Al3 As1 P2 (I-4m2, tetragonal) by rev-vdW-DF2 (remark: doubtful) => mean electron mass 0.33 electron masses
indium antimonide (InSb) (P4/mmm, tetragonal), at p = 1.5 GPa by r²SCAN => density of states within about 0.2 eV of the Fermi level 0.495 states/eV per atom, mean Fermi velocity 11.18 10⁵ m/s
ordered Ba0.5Sr0.5HfO3 (Imm2, orthorhombic), at p = 5 GPa by HSE06+D3(BJ)-ATM => calculated band gap 5.58 eV
Pb2TiMnO6 (lead titanium manganese oxide) (P4/mmm, tetragonal) by LDA => density 9.038 g/cm³, mean distance to the nearest neighbour 2.048 Å, lattice constant a 3.847 Å, lattice constant c 7.613 Å, mean distance from the Mn site to its 6 nearest neighbours 1.897 Å
magnesium germanium nitride (MgGeN2) (R-3m, rhombohedral) by GGA-PBE => calculated band gap 2.47 eV [experiment: MgGeN2 (Pna21): band gap 4.28 eV (film, optical transmittance)]
fluorite-type nickel disilicide, ε_[001] = -1.6%, uniaxial by PET-OMAD-S (machine-learned potential) => lowest optical phonon at the zone centre (negative if imaginary) 310.0 cm⁻¹
WC-type niobium nitride by LDA => density of states within about 0.2 eV of the Fermi level 0.122 states/eV per atom
rhombohedral germanium telluride, -1.6% equibiaxial strain in (11-20) by GGA-PBEsol => energy relative to the unstrained cell 4.646 meV/atom, mean in-plane stress, positive in tension -1.774 GPa
Cu3In5Sn3Sb (copper indium tin antimonide) (Amm2, orthorhombic), ε_[010] = +1.6%, uniaxial by GGA-PBEsol => lattice constant a 4.460 Å, lattice constant b 9.448 Å, lattice constant c 13.30 Å, density 7.365 g/cm³, mean distance to the nearest neighbour 2.735 Å, shortest distance from In to its first shell of neighbours 2.691 Å
CrTaS4 (chromium tantalum sulfide) (Cmmm, orthorhombic) by GGA-PBE => net moment 0.45 μB per atom
nickel niobate (NiNb2O6) (P-1, triclinic), lattice fixed to that of NiV2O6 by GGA-PBEsol => largest spin moment on one atom 1.404 μB
Cl2 Fe1 H4 O2 (C2/m, monoclinic), +0.5% equibiaxial strain in (010) by GGA-PBEsol => longest distance from Cl to its first shell of neighbours 2.134 Å, strain normal to the (010) plane -0.455 %
ordered Ge0.5Si0.5O2 (P2, monoclinic) by SevenNet-0+D3(BJ) (machine-learned potential) => volume 13.2 Å³ per atom
La1 O6 Rb1 Si2 (P4/mmm, tetragonal) by MACE-MPA-0 (machine-learned potential) => shear modulus (Hill average) 121.1 GPa, Young's modulus (Hill average) 301.9 GPa, elastic constant C11 277.1 GPa, elastic constant C12 155.7 GPa, elastic constant C13 160.5 GPa, elastic constant C33 277.6 GPa
Y2ScInN4 (P2/m), -1.5% biaxial strain in the (010) plane by GGA-PBEsol => longest distance from In to its first shell of neighbours 2.365 Å, strain normal to the (010) plane 0.896 %
InAsF4 (Cmmm) by GGA-PBE => volume 19.5 Å³ per atom
Co4ZnGe3 (cobalt zinc germanide) (R3, rhombohedral) by r²SCAN => density of states within about 0.2 eV of the Fermi level 0.289 states/eV per atom, spin polarisation near the Fermi level -39.51 %, largest spin moment on one atom 0.738 μB
Pd-Cu-Sn compound PdCu2Sn (P-6m2, hexagonal) by LDA => volume 15.9 Å³ per atom
Ba-Mg-Bi compound BaMg2Bi2 (P-3m1, trigonal), -3% equibiaxial strain in (0001) by PBE0 => calculated band gap 1.63 eV
hexagonal WO3 (P6/mmm) by GGA-PBEsol => shear modulus (Hill average) 116.7 GPa, Young's modulus (Hill average) 289.7 GPa, elastic constant C11 390.1 GPa, elastic constant C12 92.38 GPa, elastic constant C13 32.11 GPa
C1 Nb1 Si1 Sn1 (R3m, rhombohedral) by LDA => energy of formation 0.58 eV per atom
Hf3SnO8 (hafnium tin oxide) (Pmm2, orthorhombic), ε_[100] = -1%, uniaxial by PET-OMAD-S (machine-learned potential) => volume 11.0 Å³ per atom
Pb2SnTiO6 (lead tin titanium oxide) (I4mm, tetragonal) by GGA-PBE => mean electron mass 0.73 electron masses
mercury sulfide (HgS) (P63mc, hexagonal), relaxed from P63mc polymorph 1 by PET-OMat-S (machine-learned potential) => shear modulus (Hill average) 16.35 GPa, Young's modulus (Hill average) 44.07 GPa, elastic constant C11 71.27 GPa, elastic constant C12 40.62 GPa, elastic constant C13 31.76 GPa, elastic constant C33 82.61 GPa
Al3 B5 N8 (P3m1, trigonal) by r²SCAN => density of states within about 0.4 eV of the Fermi level 0.165 states/eV per atom
In4GaAlP6 (indium gallium aluminum phosphide) (Pm, monoclinic) by PET-MAD-S 1.6 (machine-learned potential) => volume 23.8 Å³ per atom
B2 C2 In1 Na1 (P-3m1, trigonal), at p = 3 GPa by LDA => density of states within about 0.2 eV of the Fermi level 0.227 states/eV per atom
Sc-Pd-Sn compound ScPdSn (F-43m, cubic) by MACE-MPA-0 (machine-learned potential) => lowest optical phonon at the zone centre (negative if imaginary) 136.6 cm⁻¹
Co-Ni-Sn compound Co3NiSn4 (R3, rhombohedral) by GGA-PBEsol => density of states within about 0.2 eV of the Fermi level 0.490 states/eV per atom
titanium orthosilicate (TiSiO4) (F-43m, cubic), at p = 4 GPa by BLYP (remark: doubtful) => hole mass (harmonic mean over directions) 1.621 m_e
C1 Hf2 N2 Nb1 (Imm2, orthorhombic) by r²SCAN => energy of formation -1.55 eV per atom
ordered Ba0.5Ca0.5HfO3 (Pm, monoclinic) by r²SCAN (remark: doubtful: it includes the strain energy of another functional's geometry) => energy of formation -3.65 eV per atom